Computed values

crystal; symmetry; system; experimental value; theory; remark; result
ordered RuGe0.5Si0.5; #31; under biaxial strain of -1% in the (001) plane; -; DFT (LDA); -; density of states within about 0.2 eV of the Fermi level 0.706 states/eV per atom
IrSi; #186; -; IrSi (Pnma): volume = 13.99 Å³/atom (diffraction); DFT-PBEsol; -; volume 19 Å³/atom
orthorhombic NaOH; -; -; formation enthalpy = -425 kJ/mol (rhombic, 298 K); DFT-PBEsol; -; energy of formation -1.4 eV/atom
Ge3Pb2C3; #156; -; -; RPBE; -; density of states within about 0.2 eV of the Fermi level 0.204 states/eV per atom
ordered W0.5Mo0.5N; #156; under biaxial strain of +2.4% in the (0001) plane; -; PET-MAD-S 1.6 (machine-learned potential); -; "energy relative to the unstrained cell 9.897 meV/atom; mean in-plane stress, positive in tension 5.748 GPa"
Ag2S; Pn-3m; -; Ag2S (α, monoclinic, P21/c): density = 7.3 g/cm³; DFT-PBE; -; density 5.111 g/cm³
ScCu2InO4; #164; -; -; DFT-r2SCAN; doubtful; hole mass (harmonic mean over directions) 3.718 m_e
petedunnite (CaZnSi2O6); -; -; -; DFT-r2SCAN; -; "shortest distance from O to its first shell of neighbours 1.591 Å; longest distance from O to its first shell of neighbours 1.687 Å"
PbNbCSn; #156; -; -; DFT-PBE; -; density of states within about 0.4 eV of the Fermi level 0.521 states/eV per atom
W3MoSe8; P-6m2; -1% biaxial strain in the (0001) plane; -; DFT (LDA); -; calculated band gap 0.8 eV
cubic perovskite BaZrO3; -; [111] axis strained uniaxially by -0.5%; -; RPBE; -; "energy relative to the unstrained cell 0.289 meV/atom; uniaxial stress, positive in tension -1.054 GPa"
SnZnSe2; R-3m; -; -; PET-MAD-S 1.6 (machine-learned potential); -; "elastic constant C44 25.35 GPa; Poisson's ratio (Hill average) 0.339; longitudinal speed of sound in a polycrystal 3.866 km/s; transverse speed of sound in a polycrystal 1.910 km/s; elastic Debye temperature 225.6 K"
TaNb5C6; P-6; -2% biaxial strain in the (0001) plane; -; DFT-r2SCAN; -; calculated band gap 0.0 eV
hexagonal WO3; #191; under biaxial strain of -3% in the (10-10) plane; unstrained WO3 (P6/mmm): volume = 14.99 Å³/atom (diffraction); SevenNet-0 (machine-learned potential); -; volume 15 Å³/atom
InB3N2P2; #25; -; -; PBE+D3(BJ); -; energy of formation 0.3 eV/atom
MoS2; -; 2D form, ε_biax = +2% in plane; -; non-SCC DFTB+LJ (tight binding); without LO-TO splitting; top optical phonon 709 cm-1
Ta2Nb4C3; #164; +1.5% [1-100] uniaxial strain, lateral dimensions fixed; -; DFT-PBE; -; "energy relative to the unstrained cell 4.137 meV/atom; uniaxial stress, positive in tension 6.179 GPa"
Cd8SSeTe6; #25; under biaxial strain of +0.5% in the (100) plane; -; DFT-PBE; -; "energy relative to the unstrained cell 0.268 meV/atom; mean in-plane stress, positive in tension 0.326 GPa"
WMn3Co4P4; Pm; +1.5% biaxial strain in the (100) plane; -; DFT-PBE; -; volume 12 Å³/atom
Ga2AlP2As; #156; under biaxial strain of -2.4% in the (0001) plane; -; PET-OMAD-S (machine-learned potential); -; "energy relative to the unstrained cell 13.17 meV/atom; mean in-plane stress, positive in tension -4.314 GPa"
TaVN; P4/nmm; -; -; DFT-PBEsol; -; "elastic constant C33 497.7 GPa; elastic constant C44 131.0 GPa; Drude plasma energy (mean over directions) 5.113 eV; Drude plasma energy (in the basal plane) 5.800 eV; Drude plasma energy (along c) 3.341 eV; resistivity times mean free path, ρλ (mean over directions) 10.79 10⁻¹⁶ Ω m²"
Ti3Mo3Al2C4; #156; external pressure of 2.5 GPa; -; PET-OMat-S (machine-learned potential); -; volume 12 Å³/atom
CoCuGe2; Pmn21; -0.5% biaxial strain in the (100) plane; -; PW91; -; density of states within about 0.2 eV of the Fermi level 0.387 states/eV per atom
rhombohedral BaTiO3; -; -; BaTiO3 (P4mm): band gap = 3.2 eV; DFT (LDA); -; calculated band gap 2.1 eV
TiSi3O8; #143; -; -; DFT-PBE; doubtful; hole mass (harmonic mean over directions) 1.981 m_e
GaSe; -; 2D form; -; DFT-PBE; -; mean in-plane Young's modulus of the sheet 66.10 N/m
ordered Ge1.5Si1.5N4; #166; under biaxial strain of +1.5% in the (0001) plane, other dimensions fixed; -; DFT-PBE; -; "mean distance to the nearest neighbour 1.928 Å; shortest distance from Ge to its first shell of neighbours 1.920 Å; longest distance from Ge to its first shell of neighbours 1.997 Å"
TaW7N8; #42; lattice fixed to that of TaNb7N8; -; DFT (LDA); -; density of states within about 0.4 eV of the Fermi level 0.492 states/eV per atom
In6P5As; #21; -; -; HSE06@PBE; -; calculated smallest direct gap 1.044 eV
Ga2NP; P3m1; +2% biaxial strain in the (0001) plane; -; WC; -; density of states within about 0.2 eV of the Fermi level 0.084 states/eV per atom
CoAgAl; #107; [001] axis strained uniaxially by -0.8%; -; RPBE; -; mean Fermi velocity 4.340 10⁵ m/s
ordered In0.75Ga0.25N; #160; -; -; PET-OMat-S (machine-learned potential); without LO-TO splitting; top optical phonon 620 cm-1